body-centered cubic elemental sodium, -0.75% biaxial strain in the (111) plane / rVV10 (remark: doubtful: the k-mesh, or the interpolation on it, may be too coarse) / volume: 34 Å³ per atom; vs measured: unstrained Na (Im-3m): volume 37.98 Å³/atom (78 K, diffraction)
ordered Sr$_{1.5}$Ca$_{0.5}$Cu (P4/mmm) / r2SCAN meta-GGA / formation energy: 0.1 eV per atom
zinc-blende cadmium monosulfide (F$\bar{4}$3m), +2% uniaxial strain along [110] / EV93 / calculated smallest direct gap: 1.750 eV; vs measured: unstrained CdS (zincblende, F-43m): band gap 2.4 eV (300 K, direct)
VRu$_{2}$Zn (P4/mmm) / DFT (PBEsol) / density of states within about 0.2 eV of the Fermi level: 0.686 states/eV per atom / mean Fermi velocity: 3.504 10⁵ m/s / shear modulus (Hill average): 92.36 GPa / Young's modulus (Hill average): 245.9 GPa / elastic constant C11: 370.9 GPa / elastic constant C12: 188.1 GPa